Experimentally, Ge (Fd-3m) has a volume of 22.63 Å³/atom (diffraction). According to r2SCAN+rVV10, hexagonal Ge (space group P6122) has a V/N of 24.4 A^3/atom.